First-principles data

ordered Na$_{0.5}$Li$_{0.5}$TiO$_{2}$ in C2/m, monoclinic by PET-OMat-S (machine-learned potential) => volume 10 Å³ per atom
ordered Ga$_{0.25}$Sc$_{0.75}$N in Cmmm, orthorhombic by MACE-MPA-0+D3(BJ) (machine-learned potential) => volume 11 Å³ per atom
ordered Al$_{0.75}$In$_{0.25}$P$_{0.25}$As$_{0.75}$ in Pmm2, orthorhombic by GFN1-xTB (tight binding) => volume 23 Å³ per atom
ordered Ga$_{0.75}$Al$_{0.25}$P$_{0.5}$As$_{0.5}$ in Pm, monoclinic by rev-vdW-DF2 => volume 22 Å³ per atom
ordered Hf$_{0.5}$Zr$_{1.5}$CSi in Pm, monoclinic by GGA-PBEsol => volume 14 Å³ per atom
Ru-Co-Ni compound RuCo$_{3}$Ni$_{2}$ in P3m1, trigonal by GGA-PBEsol => volume 11 Å³ per atom
AlF$_{3}$ (aluminum fluoride) in Pm-3m, cubic by GGA-PBEsol => volume 12 Å³ per atom [measured: AlF3 (R-3c): volume 10.92 Å³/atom (diffraction)]
Li$_{3}$Cl$_{2}$I in I4/mmm, tetragonal by WC => volume 20 Å³ per atom
SnPb3Se4 in Pm-3m by MACE-MPA-0 (machine-learned potential) => volume 30 Å³ per atom
rock-salt CdTe in Fm-3m by r²SCAN => volume 28 Å³ per atom [measured: CdTe (F-43m): volume 34.01 Å³/atom (diffraction)]
SrCaMg4 in P63mc by PET-MAD-S 1.6 (machine-learned potential) => volume 30 Å³ per atom
TiO$_{2}$ (titanium oxide) in Pnma, orthorhombic by GGA-PBE => volume 17 Å³ per atom [measured: TiO2 (P42/mnm): volume 10.39 Å³/atom (diffraction)]